Relaxed structures from a DFT study of Bi on Ga's site in GaP (F-43m)

They can include metastable forms and reference structures, such as a clean host or a free molecule. Learned potentials proposed many of the starting structures, and made any amorphous part.

A periodic cell (BiGa63P64, charge -2), relaxed in r2SCAN:
128
Lattice="-10.904 0 10.904 0 10.904 10.904 -10.904 10.904 0" pbc="T T T"
Ga -2.725 5.45 2.73
Ga -10.903 8.155 2.83
Ga -13.679 10.973 2.858
P -4.094 4.09 4.092
P -6.823 6.82 4.087
P -9.524 9.581 4.071
P -12.23 12.318 4.091
Ga -8.193 8.195 5.439
Ga -10.908 10.907 5.443
Ga -5.462 10.905 5.442
Ga -8.176 2.727 5.452
Ga -5.453 5.459 5.455
Ga -2.722 8.178 5.463
Ga -13.623 13.631 5.451
P -6.814 4.093 6.814
P -9.539 6.813 6.812
P -4.088 6.811 6.825
P -12.265 9.537 6.81
P -6.822 9.537 6.808
P -14.999 12.268 6.811
P -9.538 12.268 6.814
P -12.265 14.983 6.807
Ga -10.878 2.712 8.229
Ga -8.175 5.46 8.181
Ga -10.901 8.177 8.174
Ga -5.47 8.177 8.183
Ga -19.046 10.936 8.187
Ga -13.632 10.905 8.167
Ga -8.177 10.905 8.177
Ga -2.745 10.915 8.173
Ga -16.35 13.633 8.179
Ga -10.903 13.627 8.178
Ga -5.451 13.626 8.176
Ga -13.621 16.329 8.18
Ga -8.175 16.346 8.17
P -12.268 6.815 9.542
P -6.812 6.803 9.546
P -14.992 9.542 9.539
P -9.536 9.537 9.544
P -4.12 9.55 9.519
P -12.268 12.26 9.541
P -6.813 12.265 9.547
P -14.999 14.986 9.538
P -9.539 14.991 9.543
P -12.253 17.684 9.505
P -9.514 4.096 9.555
P -17.711 12.301 9.559
Ga -2.628 8.271 10.822
Ga -13.63 2.743 10.915
Ga -10.899 5.45 10.904
Ga -19.043 8.158 10.885
Ga -13.633 8.178 10.904
Ga -8.168 8.172 10.907
Ga -16.361 10.909 10.902
Ga -10.903 10.9 10.905
Ga -5.453 10.896 10.911
Ga -13.631 13.633 10.901
Ga -8.18 13.628 10.903
Ga -16.346 16.346 10.928
Ga -5.45 16.34 10.91
Ga -10.912 16.351 10.899
Bi -11.393 21.15 10.944
Ga -19.069 13.656 10.969
P -20.451 12.305 12.196
P -14.975 17.716 12.191
P -12.259 4.095 12.276
P -14.996 6.814 12.271
P -9.535 6.812 12.274
P -12.267 9.537 12.274
P -6.808 9.533 12.278
P -17.732 9.556 12.264
P -14.992 12.268 12.271
P -9.539 12.26 12.271
P -4.088 12.272 12.282
P -17.693 15.011 12.273
P -12.268 14.989 12.27
P -6.831 14.996 12.277
P -9.563 17.75 12.259
P -12.915 19.879 13.001
Ga -16.369 8.189 13.623
Ga -10.899 8.174 13.636
Ga -13.632 10.906 13.635
Ga -8.171 10.899 13.637
Ga -19.121 10.989 13.569
Ga -21.732 13.629 13.585
Ga -16.356 13.636 13.639
Ga -10.903 13.631 13.633
Ga -5.461 13.631 13.634
Ga -19.059 16.359 13.64
Ga -13.642 16.38 13.615
Ga -8.203 16.377 13.624
Ga -16.297 19.069 13.607
P -12.266 6.812 14.997
P -14.992 9.534 14.995
P -9.537 9.538 15.002
P -17.72 12.259 14.985
P -12.264 12.265 15.002
P -6.817 12.264 15.005
P -20.434 14.994 14.987
P -14.983 14.998 14.991
P -9.54 14.988 15.002
P -17.691 17.73 14.984
P -12.244 17.624 15.069
P -15.056 20.459 15.065
Ga -19.076 13.628 16.348
Ga -21.799 16.331 16.337
Ga -13.623 19.072 16.336
Ga -10.905 10.896 16.37
Ga -13.634 13.633 16.361
Ga -10.914 16.293 16.414
Ga -16.351 16.356 16.355
Ga -19.067 19.073 16.353
Ga -16.4 21.785 16.402
P -12.263 9.533 17.737
P -15.011 12.267 17.699
P -9.536 12.267 17.728
P -17.713 14.986 17.717
P -20.432 17.679 17.676
P -14.988 17.715 17.724
P -17.738 20.444 17.749
P -12.263 14.944 17.772
Ga -21.779 19.035 19.045
Ga -13.632 16.348 19.086
Ga -16.356 19.075 19.085
P -20.303 20.328 20.301
P -12.33 12.313 20.413
P -17.698 17.685 20.445
P -14.997 14.989 20.453

A periodic cell (BiGa63P64, charge -1, atomic moments summing to 0.5 μB), relaxed in r2SCAN:
128
Lattice="-10.904 0 10.904 0 10.904 10.904 -10.904 10.904 0" pbc="T T T"
Ga -5.454 2.721 2.733
Ga -8.181 5.45 2.731
Ga -2.721 5.452 2.734
Ga -5.45 8.177 2.732
Ga -10.894 8.106 2.819
Ga -13.699 10.925 2.835
P -4.085 4.084 4.096
P -6.811 6.808 4.098
P -9.536 9.539 4.092
P -12.258 12.277 4.099
Ga -5.468 10.894 5.44
Ga -8.178 13.618 5.445
Ga -10.899 16.323 5.433
Ga -8.172 2.721 5.452
Ga -5.445 5.448 5.463
Ga -8.178 8.177 5.456
Ga -2.713 8.18 5.466
Ga -10.907 10.896 5.452
Ga -13.625 13.629 5.464
P -6.812 4.085 6.822
P -9.539 6.805 6.816
P -4.079 6.811 6.829
P -12.266 9.532 6.819
P -6.812 9.53 6.824
P -14.996 12.26 6.815
P -9.543 12.261 6.818
P -12.266 14.99 6.823
Ga -18.996 10.924 8.132
Ga -10.88 2.776 8.155
Ga -8.169 5.457 8.186
Ga -10.901 8.171 8.181
Ga -5.444 8.179 8.194
Ga -13.632 10.898 8.178
Ga -8.177 10.9 8.18
Ga -16.344 13.631 8.183
Ga -10.905 13.626 8.184
Ga -5.454 13.622 8.176
Ga -8.175 16.346 8.175
Ga -13.614 16.355 8.198
P -9.523 4.094 9.547
P -12.266 6.807 9.543
P -14.993 9.533 9.544
P -9.538 9.534 9.545
P -17.704 12.278 9.55
P -12.267 12.257 9.546
P -6.813 12.259 9.549
P -14.99 14.991 9.547
P -9.54 14.989 9.546
P -6.806 6.808 9.55
P -4.076 9.539 9.558
P -12.253 17.734 9.554
Bi -0.309 10.506 10.703
Ga -13.666 2.784 10.922
Ga -10.902 5.445 10.906
Ga -19.01 8.124 10.91
Ga -13.63 8.171 10.907
Ga -8.175 8.171 10.909
Ga -16.356 10.898 10.907
Ga -10.903 10.896 10.909
Ga -5.449 10.896 10.913
Ga -19.094 13.613 10.927
Ga -13.628 13.627 10.907
Ga -8.178 13.626 10.908
Ga -16.385 16.314 10.918
Ga -5.448 16.339 10.911
Ga -10.907 16.352 10.909
Ga -13.681 19.025 10.928
P -12.262 4.091 12.281
P -14.993 6.808 12.273
P -9.538 6.807 12.274
P -17.715 9.538 12.275
P -12.267 9.534 12.273
P -6.811 9.531 12.274
P -20.446 12.278 12.256
P -14.989 12.261 12.272
P -9.537 12.257 12.273
P -4.085 12.265 12.279
P -17.732 14.969 12.268
P -12.266 14.986 12.274
P -6.818 14.987 12.278
P -15.046 17.657 12.268
P -9.541 17.722 12.27
P -12.589 20.149 12.649
Ga -10.902 8.173 13.637
Ga -19.106 10.925 13.603
Ga -13.627 10.901 13.638
Ga -8.171 10.896 13.639
Ga -21.779 13.612 13.611
Ga -16.365 13.618 13.633
Ga -10.9 13.625 13.634
Ga -19.081 16.339 13.634
Ga -13.637 16.346 13.635
Ga -16.354 19.067 13.636
P -12.264 6.81 15.002
P -14.987 9.532 15.001
P -9.536 9.533 15.002
P -17.729 12.245 14.986
P -12.261 12.262 15.002
P -6.809 12.259 15.002
P -20.449 14.973 14.987
P -14.997 14.977 14.995
P -9.537 14.986 15
P -17.722 17.707 14.996
P -12.264 17.655 15.043
P -15.037 20.434 15.04
Ga -10.9 10.896 16.366
Ga -13.637 13.62 16.361
Ga -16.356 16.347 16.359
Ga -10.907 16.326 16.379
Ga -19.08 19.067 16.364
Ga -13.627 19.073 16.356
Ga -16.367 21.787 16.371
P -12.254 9.539 17.74
P -15.026 12.254 17.694
P -9.531 12.266 17.725
P -17.722 14.979 17.718
P -12.268 14.99 17.712
P -20.445 17.665 17.681
P -14.99 17.71 17.724
P -17.696 20.431 17.702
Ga -21.773 19.044 19.05
Ga -13.65 10.914 19.065
Ga -13.63 16.345 19.085
Ga -16.359 19.071 19.087
P -20.149 20.24 20.213
P -12.433 12.491 20.285
P -15.017 15.003 20.447
P -17.686 17.67 20.452

A periodic cell (BiGa63P64, charge +1, atomic moments summing to 0.5 μB), relaxed in r2SCAN:
128
Lattice="-10.904 0 10.904 0 10.904 10.904 -10.904 10.904 0" pbc="T T T"
Ga -2.78 2.782 0.023
Ga -5.452 5.451 0.007
Ga -8.126 8.127 0.022
Bi -10.902 10.905 0.002
Ga -5.457 2.731 2.731
Ga -8.173 5.446 2.73
Ga -2.731 5.458 2.731
Ga -5.447 8.174 2.731
Ga -2.784 0.021 2.783
Ga -0.024 2.783 2.782
Ga -10.881 8.127 2.778
Ga -8.127 10.879 2.776
P -4.09 4.089 4.09
P -6.815 6.815 4.089
P -9.542 9.542 4.098
P -12.266 12.266 4.097
Ga -8.172 2.731 5.447
Ga -2.731 8.173 5.447
Ga -5.452 0.006 5.452
Ga -2.731 2.731 5.457
Ga -10.897 5.451 5.452
Ga -5.452 5.453 5.452
Ga -0.007 5.451 5.453
Ga -13.629 8.179 5.455
Ga -8.173 8.173 5.457
Ga -10.905 10.905 5.466
Ga -5.452 10.896 5.452
Ga -8.178 13.63 5.458
P -6.814 4.089 6.814
P -9.54 6.814 6.814
P -4.088 6.814 6.815
P -12.269 9.538 6.818
P -6.814 9.541 6.815
P -14.993 12.268 6.815
P -9.539 12.268 6.818
P -12.267 14.992 6.815
Ga -8.121 0.021 8.12
Ga -10.879 2.782 8.123
Ga -0.022 8.127 8.125
Ga -2.776 10.878 8.127
Ga -5.447 2.731 8.173
Ga -2.731 5.446 8.173
Ga -13.631 5.459 8.177
Ga -8.172 5.458 8.173
Ga -16.353 8.179 8.179
Ga -10.901 8.178 8.178
Ga -5.457 8.173 8.173
Ga -13.63 10.907 8.178
Ga -8.178 10.902 8.178
Ga -10.906 13.63 8.178
Ga -5.458 13.63 8.178
Ga -8.181 16.353 8.18
P -9.541 4.099 9.542
P -12.27 6.818 9.538
P -6.814 6.814 9.541
P -14.989 9.538 9.539
P -9.54 9.541 9.54
P -4.098 9.541 9.543
P -17.711 12.266 9.542
P -12.266 12.267 9.541
P -6.817 12.269 9.539
P -14.993 14.992 9.54
P -9.54 14.99 9.54
P -12.266 17.712 9.542
Ga -8.122 2.784 10.881
Ga -10.904 5.469 10.904
Ga -5.451 5.451 10.898
Ga -2.779 8.126 10.882
Ga -13.63 8.178 10.907
Ga -8.178 8.178 10.901
Ga -16.342 10.905 10.903
Ga -10.904 10.904 10.904
Ga -5.466 10.904 10.905
Ga -13.629 13.63 10.901
Ga -8.178 13.63 10.906
Ga -10.904 16.345 10.904
P -12.266 4.099 12.266
P -14.994 6.814 12.268
P -9.538 6.818 12.27
P -17.71 9.542 12.265
P -12.267 9.541 12.268
P -6.818 9.538 12.269
P -14.99 12.268 12.269
P -9.541 12.267 12.267
P -4.097 12.266 12.266
P -17.698 15.013 12.274
P -12.268 14.99 12.268
P -6.815 14.992 12.268
P -15.012 17.699 12.27
P -9.541 17.712 12.266
P -20.281 12.437 12.432
P -12.436 20.283 12.435
Ga -8.177 5.459 13.631
Ga -10.907 8.178 13.63
Ga -5.455 8.179 13.629
Ga -13.63 10.902 13.629
Ga -8.178 10.907 13.629
Ga -16.35 13.63 13.63
Ga -10.901 13.63 13.629
Ga -13.627 16.353 13.627
P -12.267 6.814 14.994
P -14.993 9.541 14.993
P -9.539 9.538 14.99
P -17.7 12.271 15.012
P -12.269 12.269 14.991
P -6.815 12.268 14.993
P -20.438 15.013 15.014
P -14.991 14.994 14.991
P -9.54 14.992 14.993
P -17.718 17.721 14.994
P -12.269 17.699 15.012
P -15.014 20.44 15.014
Ga -10.903 10.905 16.341
Ga -13.63 13.631 16.349
Ga -8.178 8.179 16.352
Ga -16.356 16.356 16.356
P -12.265 9.542 17.709
P -15.011 12.272 17.7
P -9.541 12.265 17.71
P -17.721 14.994 17.721
P -12.274 15.012 17.699
P -20.442 17.699 17.7
P -14.994 17.721 17.718
P -17.698 20.44 17.698
P -12.428 12.433 20.283
P -20.277 20.283 20.276
P -15.013 15.012 20.438
P -17.7 17.699 20.442

A periodic cell (BiGa63P64), relaxed in r2SCAN:
128
Lattice="-10.904 0 10.904 0 10.904 10.904 -10.904 10.904 0" pbc="T T T"
Ga -2.756 2.754 0.017
Ga -5.44 5.434 0.004
Ga -2.729 5.454 2.727
Ga -5.452 8.176 2.724
Ga -2.794 0.007 2.792
Ga -0.008 2.774 2.774
Ga -8.136 10.903 2.767
P -4.091 4.088 4.088
P -6.817 6.814 4.086
P -9.544 9.539 4.085
P -12.272 12.268 4.092
Ga -8.18 8.176 5.45
Ga -10.907 10.903 5.45
Ga -2.73 2.727 5.456
Ga -10.899 5.434 5.463
Ga -5.452 5.452 5.451
Ga -13.627 8.171 5.457
Ga -2.725 8.175 5.45
Ga -5.445 10.892 5.458
Ga -8.179 13.624 5.457
Ga -10.909 16.346 5.451
P -6.814 4.088 6.812
P -9.54 6.813 6.815
P -4.089 6.814 6.814
P -12.266 9.54 6.815
P -6.818 9.535 6.816
P -14.993 12.263 6.814
P -9.543 12.259 6.816
P -12.27 14.988 6.82
Ga -8.111 0.007 8.11
Ga -10.886 2.754 8.148
Ga -5.446 2.727 8.173
Ga -13.626 5.452 8.18
Ga -8.175 5.454 8.174
Ga -2.723 5.456 8.178
Ga -16.349 8.171 8.18
Ga -10.905 8.175 8.177
Ga -5.454 8.175 8.178
Ga -13.63 10.903 8.179
Ga -8.18 10.9 8.18
Ga -2.753 10.888 8.151
Ga -10.903 13.626 8.179
Ga -5.454 13.624 8.181
Ga -8.174 16.343 8.178
P -9.534 4.091 9.541
P -12.262 6.811 9.545
P -6.815 6.812 9.54
P -14.993 9.54 9.543
P -9.544 9.537 9.541
P -4.091 9.533 9.546
P -17.715 12.269 9.534
P -12.267 12.264 9.541
P -6.815 12.259 9.543
P -14.986 14.989 9.536
P -9.543 14.989 9.544
P -12.265 17.727 9.542
Ga -8.128 2.774 10.896
Ga -10.9 5.451 10.907
Ga -13.63 8.175 10.902
Ga -8.178 8.176 10.902
Ga -16.358 10.904 10.901
Ga -10.904 10.903 10.904
Ga -5.454 10.899 10.909
Ga -13.628 13.627 10.904
Ga -8.177 13.627 10.903
Ga -16.356 16.346 10.899
Ga -10.904 16.358 10.902
Ga -13.688 19.026 10.91
Bi -10.869 21.703 10.939
P -12.266 4.091 12.272
P -14.992 6.813 12.266
P -9.539 6.814 12.267
P -17.721 9.538 12.263
P -12.266 9.537 12.264
P -6.818 9.537 12.269
P -14.99 12.26 12.264
P -9.541 12.266 12.266
P -4.095 12.265 12.273
P -17.696 15.01 12.273
P -12.263 14.99 12.264
P -6.819 14.991 12.27
P -15.022 17.679 12.273
P -9.545 17.729 12.261
P -20.275 12.461 12.435
P -12.516 20.236 12.503
Ga -8.178 5.453 13.63
Ga -10.905 8.176 13.628
Ga -13.627 10.9 13.628
Ga -8.177 10.906 13.629
Ga -16.351 13.623 13.628
Ga -10.905 13.628 13.629
Ga -5.458 13.631 13.631
Ga -13.63 16.343 13.633
Ga -8.182 16.361 13.626
Ga -16.36 19.076 13.63
Ga -10.914 19.028 13.686
P -12.267 6.812 14.992
P -14.99 9.535 14.99
P -9.538 9.537 14.988
P -17.692 12.264 15.02
P -12.263 12.259 14.993
P -6.812 12.264 14.995
P -20.439 15.01 15.015
P -14.995 14.983 14.996
P -9.538 14.99 14.988
P -17.719 17.712 14.993
P -12.269 17.676 15.028
P -15.019 20.43 15.022
Ga -8.175 13.631 16.349
Ga -8.178 8.172 16.351
Ga -10.898 10.898 16.353
Ga -13.627 13.624 16.353
Ga -16.356 16.351 16.355
Ga -16.354 21.797 16.357
P -12.262 9.534 17.716
P -15.002 12.262 17.709
P -9.534 12.265 17.712
P -17.714 14.983 17.717
P -12.268 14.995 17.713
P -20.438 17.679 17.69
P -14.99 17.71 17.72
P -17.69 20.43 17.693
Ga -10.898 8.123 19.023
P -20.209 20.238 20.198
P -12.387 12.397 20.324
P -14.997 14.995 20.442
P -17.682 17.676 20.441
Ga -19.025 19.028 21.796

A periodic cell (BiGa26P27), relaxed in r2SCAN:
54
Lattice="-8.178 0 8.178 0 8.178 8.178 -8.178 8.178 0" pbc="T T T"
Ga -2.743 2.76 0.018
Ga -5.455 2.758 2.708
Ga -2.78 0.025 2.774
P -4.083 4.111 4.077
P -6.818 6.832 4.07
P -9.543 9.555 4.088
Ga -5.376 0.021 5.373
Ga -8.146 2.754 5.423
Ga -2.715 2.754 5.445
Ga -10.892 5.449 5.442
Ga -5.446 5.477 5.434
Ga -8.177 8.191 5.445
P -6.801 4.109 6.802
P -9.537 6.819 6.802
P -4.081 6.824 6.813
P -6.811 9.547 6.81
P -12.251 9.556 6.797
P -9.527 12.294 6.813
Ga -5.407 2.774 8.148
Ga -2.762 5.427 8.177
Ga -8.169 5.47 8.168
Ga -10.897 8.189 8.164
Ga -5.449 8.189 8.174
Ga -8.173 10.918 8.17
Bi -8.128 16.253 8.203
P -9.537 4.113 9.536
P -12.27 6.829 9.524
P -6.802 6.817 9.537
P -9.529 9.543 9.529
P -4.095 9.555 9.542
P -12.26 12.257 9.536
P -6.818 12.301 9.52
P -14.84 9.746 9.682
P -9.783 14.833 9.76
Ga -8.195 2.777 10.93
Ga -10.903 5.477 10.893
Ga -5.444 5.451 10.895
Ga -13.601 8.191 10.92
Ga -8.167 8.187 10.894
Ga -10.89 10.904 10.893
Ga -8.188 13.612 10.93
P -6.798 9.554 12.248
P -9.528 6.824 12.262
P -12.249 9.547 12.267
P -9.527 12.249 12.271
P -14.983 12.259 12.256
P -12.253 14.98 12.255
Ga -8.161 5.426 13.578
Ga -10.913 8.175 13.609
Ga -13.624 10.905 13.626
P -14.745 14.828 14.729
P -9.644 9.682 14.882
P -12.244 12.252 14.986
Ga -13.582 13.606 16.328

A periodic cell (BiGa26P27, charge +2), relaxed in HSE06:
54
Lattice="-8.178 0 8.178 0 8.178 8.178 -8.178 8.178 0" pbc="T T T"
Ga -2.786 2.783 0.038
Ga -5.415 5.413 0.058
Ga -5.443 2.715 2.732
Ga -2.728 5.427 2.731
Ga -2.762 0.04 2.766
Ga -0.039 2.778 2.784
Ga -8.116 5.412 2.765
Ga -5.396 8.11 2.784
P -4.086 4.072 4.092
P -6.809 6.808 4.114
P -9.532 9.533 4.102
Ga -5.414 0.04 5.414
Ga -8.136 2.783 5.391
Ga -0.056 5.412 5.415
Ga -2.785 8.113 5.391
Ga -5.444 5.427 5.452
Ga -10.897 5.477 5.459
Ga -8.175 8.177 5.468
Ga -10.908 10.893 5.451
Ga -5.47 10.903 5.467
P -6.821 4.091 6.824
P -9.537 6.818 6.82
P -4.106 6.81 6.814
P -12.257 9.532 6.825
P -6.815 9.539 6.818
P -9.54 12.245 6.816
Ga -5.395 2.779 8.142
Ga -2.76 5.413 8.126
Bi -8.185 0.06 8.171
Ga -8.178 5.466 8.178
Ga -10.89 8.177 8.181
Ga -5.465 8.178 8.176
Ga -8.177 10.891 8.179
P -9.533 4.091 9.534
P -12.245 6.808 9.546
P -6.818 6.819 9.537
P -9.539 9.539 9.539
P -4.096 9.533 9.534
P -6.811 12.243 9.544
P -12.257 12.284 9.559
P -9.626 14.886 9.637
P -14.848 9.658 9.689
Ga -5.46 5.475 10.896
Ga -8.18 8.178 10.888
Ga -10.889 10.903 10.886
P -9.543 6.81 12.247
P -6.821 9.533 12.256
P -12.269 9.574 12.265
P -14.975 12.283 12.277
P -9.561 12.285 12.255
P -12.267 14.99 12.267
P -9.693 9.672 14.838
P -14.901 14.886 14.904
P -12.279 12.286 14.972

A periodic cell (BiGa26P27, charge +1, net moment 1 μB), relaxed in HSE06 with forces of up to 0.13 eV/Å left:
54
Lattice="-8.178 0 8.178 0 8.178 8.178 -8.178 8.178 0" pbc="T T T"
Ga -2.767 2.768 0.028
Ga -5.418 5.42 0.02
Bi -8.173 8.176 0.005
Ga -5.452 2.73 2.725
Ga -2.73 5.449 2.728
Ga -2.773 0.023 2.773
Ga -0.028 2.77 2.769
Ga -8.155 5.42 2.76
Ga -5.418 8.147 2.76
P -4.088 4.086 4.09
P -6.816 6.814 4.095
P -9.541 9.539 4.096
Ga -5.405 0.023 5.404
Ga -8.147 2.767 5.411
Ga -5.449 5.449 5.449
Ga -0.023 5.419 5.416
Ga -2.759 8.144 5.418
Ga -2.725 2.729 5.454
Ga -10.898 5.458 5.457
Ga -8.179 8.18 5.459
Ga -5.459 10.899 5.458
P -6.814 4.096 6.817
P -9.54 6.816 6.816
P -4.094 6.813 6.818
P -12.261 9.54 6.815
P -6.816 9.539 6.818
P -9.538 12.267 6.819
Ga -5.409 2.771 8.152
Ga -2.763 5.418 8.158
Ga -8.178 5.462 8.178
Ga -10.898 8.18 8.177
Ga -5.458 8.179 8.179
Ga -8.178 10.901 8.178
P -9.54 4.096 9.541
P -12.262 6.814 9.539
P -6.815 6.815 9.541
P -9.539 9.539 9.539
P -4.094 9.54 9.542
P -6.817 12.268 9.538
P -12.263 12.268 9.552
P -14.853 9.693 9.681
P -9.695 14.862 9.693
Ga -5.457 5.458 10.9
Ga -8.177 8.179 10.897
Ga -10.897 10.899 10.898
P -9.539 6.813 12.261
P -12.265 9.546 12.269
P -6.813 9.539 12.26
P -14.984 12.268 12.271
P -9.547 12.267 12.266
P -12.266 14.981 12.268
P -14.842 14.862 14.838
P -9.674 9.683 14.859
P -12.268 12.268 14.985

A periodic cell (BiGa26P27), relaxed in HSE06:
54
Lattice="-8.178 0 8.178 0 8.178 8.178 -8.178 8.178 0" pbc="T T T"
Bi -8.036 7.967 0.144
Ga -0.039 2.77 2.751
P -4.113 4.102 4.066
P -6.85 6.827 4.058
P -9.574 9.55 4.079
Ga -2.74 2.754 5.438
Ga -5.48 5.468 5.42
Ga -8.206 8.187 5.436
Ga -5.457 10.886 5.449
Ga -2.716 8.143 5.463
P -6.827 4.102 6.798
P -9.558 6.815 6.799
P -4.115 6.805 6.808
P -6.839 9.539 6.805
P -12.276 9.552 6.784
P -9.555 12.296 6.804
Ga -5.426 2.773 8.139
Ga -2.799 5.413 8.174
Ga -8.194 5.461 8.164
Ga -10.921 8.188 8.152
Ga -5.476 8.178 8.167
Ga -8.2 10.916 8.157
Ga -2.72 10.876 8.194
P -9.558 4.101 9.53
P -12.297 6.826 9.507
P -6.826 6.808 9.532
P -9.552 9.539 9.519
P -4.129 9.55 9.535
P -12.281 12.24 9.543
P -6.853 12.314 9.502
P -14.844 9.758 9.687
P -9.845 14.825 9.765
Ga -5.468 5.438 10.892
Ga -10.936 5.467 10.877
Ga -13.608 8.19 10.926
Ga -8.19 8.178 10.882
Ga -10.908 10.887 10.901
Ga -5.491 10.946 10.865
Ga -8.236 13.596 10.938
Ga -2.828 8.203 10.955
P -9.548 6.805 12.243
P -6.822 9.55 12.229
P -12.239 9.519 12.296
P -14.996 12.239 12.257
P -9.546 12.213 12.301
P -12.28 14.96 12.257
Ga -5.401 8.206 13.531
Ga -8.184 5.415 13.563
Ga -8.162 10.877 13.636
Ga -10.911 13.613 13.622
P -14.767 14.827 14.695
P -9.546 9.534 14.988
P -12.232 12.211 14.987
Ga -13.593 13.593 16.299

A periodic cell (BiGa26P27, charge -1, net moment 1 μB), relaxed in HSE06 with forces of up to 0.17 eV/Å left:
54
Lattice="-8.178 0 8.178 0 8.178 8.178 -8.178 8.178 0" pbc="T T T"
Ga -5.465 2.791 2.711
Ga -2.785 0.126 2.811
Ga -8.178 5.431 2.797
P -4.079 4.127 4.088
P -6.811 6.851 4.074
P -9.509 9.615 4.092
Ga -5.381 0.049 5.411
Ga -5.452 5.492 5.449
Ga -8.178 8.205 5.442
Ga -8.152 2.696 5.504
Ga -2.696 2.786 5.468
P -6.79 4.103 6.811
P -9.529 6.829 6.803
P -4.082 6.847 6.814
P -12.246 9.588 6.808
P -6.807 9.565 6.809
P -9.499 12.338 6.812
Ga -13.565 5.458 8.129
Ga -10.877 2.761 8.177
Ga -2.763 5.449 8.165
Ga -8.159 5.47 8.165
Ga -10.892 8.206 8.157
Ga -5.447 8.203 8.18
Ga -13.664 10.878 8.196
Ga -8.169 10.937 8.166
Bi -8.459 15.762 8.241
P -9.529 4.127 9.546
P -12.262 6.846 9.522
P -6.795 6.826 9.54
P -15.046 9.53 9.478
P -9.52 9.559 9.527
P -4.097 9.599 9.534
P -12.297 12.216 9.501
P -6.817 12.338 9.51
P -10.105 14.563 10.115
Ga -8.127 2.743 10.855
Ga -10.894 5.501 10.902
Ga -13.658 8.231 10.853
Ga -8.153 8.205 10.896
Ga -10.898 10.919 10.893
Ga -13.577 13.636 10.881
P -12.261 9.536 12.245
P -14.958 12.26 12.22
P -9.512 6.842 12.269
P -6.791 9.571 12.259
P -9.5 12.188 12.32
P -12.256 15.014 12.277
Ga -10.888 8.209 13.631
Ga -13.612 10.912 13.608
Ga -16.289 13.637 13.574
Ga -10.874 13.631 13.596
P -14.786 14.924 14.8
P -9.55 9.56 15.015
P -12.226 12.254 14.969

A periodic cell (BiGa26P27, charge -2), relaxed in HSE06:
54
Lattice="-8.178 0 8.178 0 8.178 8.178 -8.178 8.178 0" pbc="T T T"
Ga -5.481 2.803 2.71
Ga -2.772 0.143 2.837
Ga -8.188 5.51 2.774
P -4.086 4.133 4.085
P -6.794 6.884 4.053
P -9.485 9.635 4.078
Ga -5.418 0.044 5.449
Ga -2.704 2.76 5.447
Ga -5.475 5.499 5.442
Ga -8.17 8.214 5.431
Ga -8.162 2.665 5.542
P -6.782 4.096 6.813
P -9.524 6.831 6.791
P -4.102 6.854 6.79
P -12.255 9.59 6.808
P -6.791 9.571 6.801
P -9.508 12.292 6.776
Ga -13.575 5.456 8.118
Ga -2.633 5.582 8.115
Ga -10.89 8.21 8.147
Ga -8.171 10.929 8.149
Ga -10.857 2.738 8.178
Ga -8.151 5.471 8.157
Ga -5.441 8.204 8.179
Ga -13.625 10.91 8.237
Bi -8.575 15.553 8.316
P -15.051 9.543 9.41
P -9.523 4.131 9.543
P -6.787 6.825 9.543
P -12.266 6.851 9.511
P -9.523 9.563 9.527
P -4.101 9.605 9.549
P -12.225 12.279 9.451
P -6.838 12.347 9.502
P -10.283 14.443 10.321
Ga -8.083 2.743 10.822
Ga -13.67 8.282 10.812
Ga -10.899 5.505 10.895
Ga -8.156 8.204 10.896
Ga -10.896 10.956 10.886
Ga -13.535 13.634 10.867
P -12.248 9.55 12.227
P -14.936 12.266 12.201
P -9.516 6.84 12.27
P -6.795 9.57 12.265
P -9.468 12.177 12.333
P -12.274 15.021 12.312
Ga -10.891 8.225 13.634
Ga -13.595 10.92 13.595
Ga -16.294 13.607 13.561
Ga -10.862 13.619 13.582
P -14.855 14.924 14.831
P -12.211 12.248 14.976
P -9.516 9.485 15.072

A periodic cell (BiGa26P27, charge -4), relaxed in HSE06 with forces of up to 0.12 eV/Å left:
54
Lattice="-8.178 0 8.178 0 8.178 8.178 -8.178 8.178 0" pbc="T T T"
Ga -2.615 0.166 2.607
P -6.797 6.845 4.032
P -4.069 4.119 4.073
P -9.484 9.613 4.055
Ga -5.448 5.519 5.444
Ga -8.154 8.188 5.399
Ga -10.867 10.919 5.447
P -6.77 4.082 6.783
P -9.516 6.823 6.776
P -4.027 6.851 6.784
P -6.779 9.543 6.787
P -12.258 9.553 6.776
P -9.513 12.283 6.797
Ga -8.129 5.46 8.139
Ga -10.892 8.197 8.139
Ga -5.388 8.188 8.161
Ga -13.614 10.856 8.2
Ga -8.14 10.924 8.15
Ga -10.793 13.756 8.204
Bi -8.791 15.626 8.775
P -15.045 9.511 9.397
P -9.51 4.112 9.517
P -12.273 6.841 9.505
P -6.766 6.824 9.525
P -9.507 9.543 9.516
P -4.049 9.622 9.483
P -12.264 12.245 9.457
P -6.785 12.28 9.518
P -10.607 14.338 10.513
Ga -13.664 8.279 10.828
Ga -16.253 10.901 10.826
Ga -8.234 13.767 10.763
Ga -10.881 5.498 10.88
Ga -8.128 8.2 10.9
Ga -5.441 10.919 10.869
Ga -10.878 10.954 10.878
Ga -13.532 13.655 10.902
P -12.227 9.548 12.232
P -14.966 12.292 12.23
P -9.5 6.838 12.272
P -6.76 9.548 12.27
P -9.445 12.26 12.25
P -12.309 15.089 12.316
Ga -10.898 13.655 13.537
Ga -13.592 10.928 13.59
Ga -8.177 10.881 13.605
Ga -10.816 8.281 13.659
Ga -16.271 13.659 13.655
Ga -13.675 16.288 13.701
P -9.389 9.531 15.031
P -12.226 12.289 14.961
P -15.045 15.07 15.051
Ga -10.818 10.908 16.251
Ga -13.649 13.655 16.268
